Calculated properties

LiLuRhSb [F-43m]
functional: HISS
average volume per atom: 17 Å3/atom

AlMo₅Ti [Fmm2], at 3 gigapascals
functional: r2SCAN meta-GGA
average volume per atom: 15 Å3/atom

cubic cesium lead trichloride [Pm-3m]
functional: DFT-LDA
average volume per atom: 33 Å3/atom
experiment: volume = 35.22 Å³/atom (diffraction)

Ni2AuSn4 [R-3m]
functional: PET-MAD-S 1.6 (machine-learned potential)
average volume per atom: 20 Å3/atom